DFT results

We ran DFT (PBEsol) on Li2ZnSiS2Te2 [C2] and found that its static relative permittivity is 9.3.
In experiments on Mg2PN3 (Cmc21), the volume is 10.87 Å³/atom (diffraction). We ran r2SCAN+D3(BJ) on Mg2PN3 [Cmc21] and found that its V/N is 10.6 Å³/atom.
We ran HSE06 hybrid DFT on Ba2Al7Si [P-4m2] and found that its V/N is 23.1 Å³/atom.
We ran DFT-LDA on CdSbO2F [P21/m] (+0.5% biaxial strain in the (100) plane) and found that its strain energy Es is 0.328 meV atom⁻¹ and its mean biaxial stress (tension positive) is 0.708 GPa.
We ran DFT (PBEsol) on CsHHfF6 [P1] and found that its isotropic shear modulus μ (Hill approximation) is 4.19 GPa, its modulus of elasticity (Hill average) is 9.88 GPa, its Poisson's ratio (Hill) is 0.178, its polycrystalline longitudinal sound velocity is 1.614 km/s and its speed of sound (shear waves, polycrystal) is 1.010 km/s.
We ran HSE06 hybrid DFT on InLaCuGa2 [I-4m2] and found that its average DOS within approximately ±0.2 eV of the Fermi level is 0.205 states/eV per atom.
When TiCo4Ag3 [I4/mmm] is calculated with optB88-vdW, the net magnetic moment μ is 0.58 Bohr magnetons per atom.
When CsZnP [P-6m2] is calculated with MS1, the orientationally averaged effective hole mass (harmonic average) is 0.249 mₑ.
When CaLuNi2As2 [P-3m1] is calculated with HSE06 hybrid DFT, the calculated bandgap energy is 0.00 eV.
We ran DFT (PBEsol) on Eu2Mg4AgAu [Amm2] and found that its net magnetic moment μ is 1.76 Bohr magnetons per atom.
When L21 MnFe2Ga [Fm-3m] is calculated with HSEsol (remark: not the ground state), the average DOS within approximately ±0.2 eV of the Fermi level is 0.674 states/eV per atom, the spin polarization near EF is -66.89 % and the largest atomic spin magnetic moment is 3.893 Bohr magnetons.
When MoSiB4 [Immm] (constrained to the MoAlB4 lattice) is calculated with BEEF-vdW, the calculated bandgap energy is 0.00 eV.
We ran r2SCAN+SOC on CaAu2AgZn2 [P-3m1] ((0001)-plane biaxial strain: -1%) and found that its average DOS within approximately ±0.2 eV of the Fermi level is 0.339 states/eV per atom and its mean biaxial stress (tension positive) is -1.825 GPa.
When Au3Ag2In [P-6m2] is calculated with optB88-vdW, the average DOS within approximately ±0.2 eV of the Fermi level is 0.282 states/eV per atom.
When SrSb2Sc2O7 [R32] is calculated with DFT (PBEsol) (remark: without LO-TO splitting), the highest-frequency Γ mode without LO–TO splitting is 802 1/cm.
When gamma′-Ni3Al [Pm-3m] (-1% uniaxial strain along [001]) is calculated with vdW-DF2, the lowest zone-center optical phonon frequency (negative if imaginary) is 169.3 1/cm.
When YHfGe [P4/nmm] is calculated with PET-OMAD-S (machine-learned potential), the compression modulus is 85 GPa.
When YCu2P2 [P-3m1] is calculated with r2SCAN meta-GGA, the product of resistivity and electron mean free path along the c direction is 12.44 10⁻¹⁶ Ω m².
We ran HSE06 hybrid DFT on AuPbBi [P3m1] (remark: doubtful: it relaxed to a cell whose proportions differ from the given one's by over 8%) and found that its lowest zone-center optical phonon frequency (negative if imaginary) is 63.43 1/cm.
We ran rVV10 on Sn2SiS2Se4 [P3m1] (at 2 GPa) and found that its V/N is 23.0 Å³/atom.
When Ba3Ti2S7 [I4/mmm] is calculated with revTPSS, the calculated bandgap energy is 0.00 eV.
When VCrNi8 [P4/m] ((001)-plane biaxial strain: +2.4%) is calculated with DFT (PBEsol), the V/N is 10.7 Å³/atom.
When MgLa2HfO6 [R3] is calculated with r2SCAN meta-GGA (remark: doubtful), the orientationally averaged effective hole mass (harmonic average) is 1.101 mₑ.
We ran DFT (PBEsol) on InGaY2N4 [R3m] and found that its V/N is 15.6 Å³/atom.
We ran r2SCAN+rVV10 on MgPbCdO2ICl [Cm] and found that its calculated direct band gap is 3.328 eV.
We ran HSE06 hybrid DFT on MoAu6Zn [P4/mmm] and found that its calculated bandgap energy is 0.00 eV.
We ran DFT-LDA on In2NAs [P-4m2] ((001)-plane biaxial strain: -0.8%) and found that its average DOS within approximately ±0.2 eV of the Fermi level is 0.213 states/eV per atom, its average Fermi velocity is 3.075 10⁵ m/s, its strain energy Es is 0.930 meV atom⁻¹ and its mean biaxial stress (tension positive) is -0.778 GPa.
We ran DFT (PBEsol) on Na2LiAu3C6 [R32] and found that its compression modulus is 39 GPa.
We ran HISS on Ge2STe3 [Cm] ((001)-plane biaxial strain: +0.8%) (remark: doubtful: a label or description may not fit the structure that was computed) and found that its calculated direct band gap is 1.120 eV.
We ran r2SCAN meta-GGA on Rb2LaBiTe3S [Pm] (remark: doubtful) and found that its average electron effective mass is 0.33 mₑ.
When Li2RbPSe4 [I-42m] is calculated with r2SCAN meta-GGA, the density ρ is 3.556 g/cm^3, the avg. NN distance rNN is 2.474 angstrom, the a-axis length is 6.941 angstrom, the c-axis lattice parameter is 8.649 angstrom and the ⟨dNN⟩ for Se is 2.214 angstrom.
We ran optB88-vdW on Ti6IrSb [Pm-3] and found that its compression modulus is 141 GPa.